| Formula | Symmetry | Method | Volume per atom [Å3/atom] | experiment |
|---|---|---|---|---|
| calcite-type InBO3 | R-3c | PET-MAD-S 1.6 (machine-learned potential) | 10.5 | volume = 10.36 Å³/atom (296 K, diffraction) |